Task: estimate the WC result for LaPdNiP2 [I-4m2].
Answer: average DOS within approximately ±0.2 eV of the Fermi level 0.351 states/eV per atom

Task: estimate the r2SCAN+rVV10 result for AgCuCdGeS4 [I-4].
Answer: directional harmonic mean hole mass ⟨1/m$_h$*⟩⁻¹ 0.364 m0

Q: What does HSE06 hybrid DFT give for In$_3$WTe$_2$ [I4/mmm]?
A: The atomic volume is 29.1 Å³/atom.

Q: What does r2SCAN+rVV10 give for BaPdBiO$_6$ [P312]?
A: The formation energy from the elements is -1.23 eV atom⁻¹.

Q: What does HSEsol give for In$_4$NAs$_3$ [Amm2]?
A: The average DOS within approximately ±0.2 eV of the Fermi level is 0.083 states/eV per atom.

Task: estimate the r2SCAN meta-GGA result for BaSr$_2$TiSn$_2$O$_9$ [P3m1].
Answer: calculated band gap 3.51 eV

As measured, unstrained HfO2 (phase not stated) has a smallest direct gap of 5.9 eV.
Task: estimate the r2SCAN0 result for ferroelectric orthorhombic hafnium oxide ((001) in-plane biaxial strain of -3%).
Answer: calculated lowest direct bandgap 7.185 eV

Q: What does r2SCAN meta-GGA give for SrAl$_2$ [P4/nmm]?
A: The average DOS within approximately ±0.2 eV of the Fermi level is 0.201 states/eV per atom, the intraband plasma frequency ω$_p$ (isotropic average) is 2.103 eV, the ħω_p,ab is 2.517 eV, the direction-averaged ρλ is 57.78 10⁻¹⁶ Ω m² and the (ρλ)_ab is 43.97 10⁻¹⁶ Ω m².

Experimentally, unstrained Sr2CuO3 (Immm) has an optical gap of 1.5 eV (roughly, the absorption edge, at an unstated temperature).
Task: estimate the DFT-LDA result for distrontium cuprate [Immm] ((010) in-plane biaxial strain of -1%).
Answer: calculated band gap 0.00 eV

Q: What does PET-OMat-S (machine-learned potential) give for CoCu$_5$ [P4/mmm] (remark: without LO-TO splitting)?
A: The top zone-centre optical mode is 254 cm⁻¹.

Q: What does HISS give for Sc$_2$Se [I4/mmm]?
A: The atomic volume is 19.2 Å³/atom.

Task: estimate the DFT (PBEsol) result for Al$_3$N$_2$P [Imm2] ((001) in-plane biaxial strain of +0.8%).
Answer: total energy per atom referenced to zero strain 1.011 meV atom⁻¹ and avg. in-plane stress (+ = tension) 1.510 GPa